Calculated properties

When BaS2 (C2/c) is measured, the density is 3.84 g/cm³ (YbS2 type, single crystal, X-ray density, X-ray diffraction). With hybrid DFT (HSE06), we obtain for BaS2 (C2/c) a calculated minimum vertical gap between the valence and conduction bands of 2.77 eV, a calculated density of 3.75 g/cm³ and a formation energy ΔEcp relative to the most competing phases of -29 meV/atom.

Calculations on rhombohedral AgI2 (R-3m, #166) with hybrid DFT (HSE06) yield a calculated minimum vertical gap between the valence and conduction bands of 1.06 eV.

With hybrid DFT (HSE06), we obtain for kyawthuite (BiO4Sb) a calculated minimum vertical gap between the valence and conduction bands of 4.40 eV and a calculated density of 8.26 g/cm³.

Calculations on tetragonal ordered Cd0.5Zn0.5GeAs2 (I-4, #82) with DFT (r2SCAN) yield a calculated minimum vertical gap between the valence and conduction bands of 0.28 eV.

Calculations on monoclinic BrCl2GeK (P2_1/m, #11) with hybrid DFT (HSE06) yield a calculated minimum vertical gap between the valence and conduction bands of 3.99 eV.

With r2SCAN+rVV10, we obtain for orthorhombic ordered Rb0.5Li0.5CuI2 (I222, #23) a calculated minimum vertical gap between the valence and conduction bands of 3.05 eV.

Calculations on monoclinic LiNO2W (Cc, #9) with hybrid DFT (HSE06) yield a calculated minimum vertical gap between the valence and conduction bands of 3.08 eV.

Calculations on orthorhombic BeCdO6Si2 (C222, #21) with hybrid DFT (HSE06) yield a calculated minimum vertical gap between the valence and conduction bands of 5.75 eV.

With hybrid DFT (HSE06), we obtain for monoclinic B2F7Rb (P2/c, #13) a calculated minimum vertical gap between the valence and conduction bands of 10.32 eV.

In experiments on Al2GaN3 (alloy, P63mc), the band gap is 4.87 eV (film, optical transmittance and reflectance). With hybrid DFT (HSE06), we obtain for orthorhombic Al2GaN3 (Cmc2_1, #36) a calculated minimum vertical gap between the valence and conduction bands of 4.80 eV, a calculated density of 4.29 g/cm³ and a formation energy ΔEcp relative to the most competing phases of 1 meV/atom.

Calculations on rhombohedral BiO4Pa (R-3m, #166) with hybrid DFT (HSE06) yield a calculated minimum vertical gap between the valence and conduction bands of 4.30 eV.

With hybrid DFT (HSE06), we obtain for orthorhombic ErO6Sc3 (I2_12_12_1, #24) (remark: 4f levels left out) a calculated minimum vertical gap between the valence and conduction bands of 5.80 eV.

Calculations on tetragonal Bi2Rb2SrZn (I-4m2, #119) with hybrid DFT (HSE06) yield a calculated minimum vertical gap between the valence and conduction bands of 0.37 eV and a calculated density of 4.55 g/cm³.

With hybrid DFT (HSE06), we obtain for orthorhombic ordered Na0.5Li0.5BeF3 (Pbca, #61) a calculated minimum vertical gap between the valence and conduction bands of 10.10 eV.

With hybrid DFT (HSE06), we obtain for double perovskite AlO6Sr2Ta a calculated minimum vertical gap between the valence and conduction bands of 5.23 eV.

Calculations on BiGaO3 (Cmcm) with hybrid DFT (HSE06) yield a calculated minimum vertical gap between the valence and conduction bands of 3.63 eV, a calculated density of 8.00 g/cm³ and a formation energy ΔEcp relative to the most competing phases of 365 meV/atom.

Calculations on orthorhombic Cl3Rb (Pnnm, #58) with r2SCAN+rVV10 yield a calculated minimum vertical gap between the valence and conduction bands of 2.98 eV.

Calculations on AgFeS2 (I-42d) with hybrid DFT (HSE06) yield a calculated minimum vertical gap between the valence and conduction bands of 2.10 eV.

Experimentally, O5Ta2 (Amm2) has a band gap of 4.0 eV (powder, diffuse reflectance). With hybrid DFT (HSE06), we obtain for tetragonal O5Ta2 (I4_1/amd, #141) a calculated minimum vertical gap between the valence and conduction bands of 4.31 eV.

Calculations on wurtzite MgS (P63mc) with hybrid DFT (HSE06) yield a calculated minimum vertical gap between the valence and conduction bands of 4.53 eV.

Calculations on triclinic K22O21Si10 (P1, #1) with hybrid DFT (HSE06) yield a calculated minimum vertical gap between the valence and conduction bands of 2.23 eV.

Measurements on ClNZr (R-3m) find a smallest direct gap of 3.4 eV (at an unstated temperature, by optical absorption). With r2SCAN+rVV10, we obtain for α-ClNZr a calculated minimum vertical gap between the valence and conduction bands of 2.23 eV.

With r2SCAN+rVV10, we obtain for Sr2TaN3 (Cmc21) a calculated minimum vertical gap between the valence and conduction bands of 1.55 eV.

With hybrid DFT (HSE06), we obtain for KSnAs (P63mc) a calculated minimum vertical gap between the valence and conduction bands of 0.99 eV.